Computed values

DFT-PBEsol run on tetragonal ScFe2Ga4 (space group I4/mmm) finished: bulk modulus K = 126 GPa
DFT-HSE06 run on rhombohedral SrAsH (space group R3m), under biaxial strain of +0.75% in the (0001) plane finished: onset of the high-absorption region (α ≥ 10/μm) = 2.580 eV, reflectivity R(λ = 589 nm) = 22.32 %, index of refraction n for 589 nm light = 2.791, optical constant k at λ = 589 nm = 0.000, index of refraction n for 193 nm light = 2.309, optical constant k at λ = 193 nm = 1.496
DFT-PBEsol run on HfSiO4 (space group I41/amd), -0.75% uniaxial strain along [110] finished: atomic volume = 10.7 Å³/atom; vs measured: unstrained HfSiO4 (I41/amd): volume 10.73 Å³/atom (diffraction)
HISS run on LaZnSi (space group P-6m2) finished: atomic volume = 22.6 Å³/atom